## trigonal Cu2Ni2Sr2SiGe (P3m1), superlattice with a 1 + 1 repeat
DFT (PBEsol) results
atomic volume: 18.9 Å³ per atom

## tetragonal CuAlPd2 (P4/mmm), superlattice with a 1 + 1 repeat
DFT (PBEsol) results
atomic volume: 13.4 Å³ per atom

## orthorhombic AuNi2YLa (Amm2), superlattice with a 3 + 3 repeat
PET-OMat-S (machine-learned potential) results
atomic volume: 20.5 Å³ per atom

## orthorhombic VNbC2 (Pmmm), superlattice with a 3 + 3 repeat
rMS-RPBEl results
atomic volume: 10.2 Å³ per atom

## orthorhombic CuSr2O3 (Immm)
DFT (r2SCAN) results
atomic volume: 14.5 Å³ per atom
measured: volume 14.54 Å³/atom (diffraction)

## CoAlGe (Pnma)
DFT (r2SCAN) results
atomic volume: 14.2 Å³ per atom

## β-Co
MEAM (force field) results
atomic volume: 11.1 Å³ per atom
measured: volume 11.13 Å³/atom (diffraction)

## tetragonal AuAgPt6 (P4/mmm), superlattice with a 1 + 1 repeat
EAM (force field) results
atomic volume: 15.3 Å³ per atom